{"compound": "β-MoO3", "space_group": "P21/c", "method": "PET-OMat-S (machine-learned potential)", "average volume per atom [Å^3/atom]": 14.1, "experiment": "MoO3 (Pnma): volume 12.69 Å³/atom (diffraction)"}